First-principles data

1. InCr4S8 in F-43m, no. 216: DFT (r2SCAN) atomic volume 19.6 Å³ per atom
2. Pb2Bi2Te5 in P-3m1, no. 164: r2SCAN+rVV10 atomic volume 35.2 Å³ per atom
3. Ca2ZrTiGe2O10 in P-1: DFT (r2SCAN) atomic volume 12.6 Å³ per atom
4. Sr6NiRu2O12 in C2/m, no. 12: r2SCAN+U atomic volume 13.7 Å³ per atom
5. BaMnF5 in P212121, no. 19: r2SCAN+U atomic volume 14.2 Å³ per atom [expt.: volume = 14.30 Å³/atom (diffraction)]
6. Th3P4 (trithorium tetraphosphide) in I-43d, no. 220: DFT (r2SCAN) atomic volume 23.3 Å³ per atom [expt.: volume = 22.85 Å³/atom (diffraction)]
7. TlCr3S5 in C2/m: DFT (r2SCAN) atomic volume 19.2 Å³ per atom
8. Ca2SnO2S2 in C2/m, no. 12: DFT (r2SCAN) atomic volume 18.1 Å³ per atom
9. double perovskite Ba2MgUO6: DFT (r2SCAN) atomic volume 14.8 Å³ per atom
10. BaGdCuTe3 in Cmcm, no. 63: r2SCAN+rVV10 atomic volume 31.2 Å³ per atom
11. BaTiOF4 in Pbcm, no. 57: DFT (r2SCAN) atomic volume 14.0 Å³ per atom [expt.: volume = 14.02 Å³/atom (diffraction)]
12. Ni2B (dinickel boride) in I4/mcm, no. 140: DFT (r2SCAN) atomic volume 8.5 Å³ per atom [expt.: volume = 8.82 Å³/atom (diffraction)]
13. HfVP in Pnma, no. 62: DFT (r2SCAN) atomic volume 14.8 Å³ per atom
14. HPC-bismuth sesquioxide: DFT (r2SCAN) atomic volume 15.2 Å³ per atom [expt.: Bi2O3 (P-421c): volume = 16.88 Å³/atom (diffraction)]
15. Ba2CaCo2O6 in R-3m, no. 166: r2SCAN+U atomic volume 16.7 Å³ per atom
16. MgGa2Se2S2 in R-3m, no. 166: r2SCAN+rVV10 atomic volume 22.5 Å³ per atom
17. RbHoO2 in R-3m: DFT (r2SCAN) atomic volume 16.8 Å³ per atom [expt.: volume = 16.76 Å³/atom (diffraction)]
18. Au3ScO6 in P-1: DFT (r2SCAN) atomic volume 13.5 Å³ per atom
19. Sr2NI in R-3m: r2SCAN+rVV10 atomic volume 26.6 Å³ per atom [expt.: volume = 26.69 Å³/atom (150 K, diffraction)]
20. GaCrV3Se8 in R3m, no. 160: DFT (r2SCAN) atomic volume 21.3 Å³ per atom
21. NaYP2S6 in P-1, no. 2: DFT (r2SCAN) atomic volume 22.7 Å³ per atom
22. K2CuP2O7 in P-421m: DFT (r2SCAN) atomic volume 14.9 Å³ per atom [expt.: volume = 14.76 Å³/atom (100 K, diffraction)]
23. K2FeP2O7 in P-421m: r2SCAN+U atomic volume 15.1 Å³ per atom
24. Nb3P in I-4, no. 82: DFT (r2SCAN) atomic volume 16.5 Å³ per atom
25. Ba2BiO4 in I4/mmm, no. 139: DFT (r2SCAN) atomic volume 18.4 Å³ per atom
26. NaPrTiO4 in P4/nmm: DFT (r2SCAN) atomic volume 13.0 Å³ per atom
27. goethite (iron(III) oxyhydroxide): r2SCAN+U atomic volume 8.7 Å³ per atom [expt.: volume = 8.63 Å³/atom (273 K, diffraction)]
28. BaZnOTe in P63mc, no. 186: r2SCAN+rVV10 atomic volume 25.4 Å³ per atom
29. AgInSe2 (AISe) in R3m, no. 160: r2SCAN+rVV10 atomic volume 27.8 Å³ per atom [expt.: AgInSe2 (I-42d): volume = 27.00 Å³/atom (diffraction)]
30. EuClF in P4/nmm: DFT (r2SCAN) atomic volume 19.4 Å³ per atom
31. Bi4Ti3O12 in Aea2: DFT (r2SCAN) atomic volume 12.9 Å³ per atom [expt.: Bi4Ti3O12 (Fmmm): volume = 12.97 Å³/atom (diffraction)]
32. CdGeAsP in I212121, no. 24: DFT (r2SCAN) atomic volume 23.8 Å³ per atom